LiCo4FeO8 (F-43m) | r2SCAN+U | computed least direct gap 2.31 eV
K3LiBr4 (R-3c) | hybrid DFT (HSE06) | computed least direct gap 5.38 eV
LiMg₆CoTa₄O₁₈ (P3, #143) | hybrid DFT (HSE06) | computed least direct gap 4.16 eV | computed band gap with spin-orbit coupling 4.09 eV
KCuZnP₄ (F222, #22) | hybrid DFT (HSE06) | computed least direct gap 1.07 eV | density 3.58 g/cm³ | energy above competing phases 49 meV/atom
YAs (F-43m) | DFT (r2SCAN) | computed least direct gap 1.91 eV
Li2TiMoO6 (R3) | r2SCANh | computed least direct gap 4.45 eV | computed band gap with spin-orbit coupling 4.40 eV | density 4.06 g/cm³ | energy above competing phases 56 meV/atom
AgAsS (Pnma, #62) | hybrid DFT (HSE06) | computed least direct gap 0.71 eV
PdO₂ (Pbcn, #60) | hybrid DFT (HSE06) | computed least direct gap 1.70 eV
La₃CI₆ (P1̄, #2) | hybrid DFT (HSE06) | computed least direct gap 0.96 eV
LuAu₃Ga₂O₆ (P6₃/mcm, #193) | hybrid DFT (HSE06) | computed least direct gap 1.77 eV | computed band gap with spin-orbit coupling 1.67 eV
half-Heusler ScPdBi | hybrid DFT (HSE06) | computed least direct gap 0.58 eV
InO(OH) (Pmn2₁, #31) | hybrid DFT (HSE06) | computed least direct gap 3.61 eV; vs observed: optical gap 3.7 eV (at an unstated temperature, by diffuse reflectance, on a powder)
Cs₄ZnSnBi₂Te₂ (C2/m, #12) | hybrid DFT (HSE06) | computed least direct gap 1.32 eV | computed band gap with spin-orbit coupling 0.88 eV | density 4.89 g/cm³ | energy above competing phases 9 meV/atom
K₂Cu₃S₂F (R3̄m, #166) | hybrid DFT (HSE06) | computed least direct gap 2.41 eV
K2NaAgAl4S8 (P-1) | hybrid DFT (HSE06) | computed least direct gap 3.66 eV
MoGe₂ (P6₂22, #180) | hybrid DFT (HSE06) | computed least direct gap 0.79 eV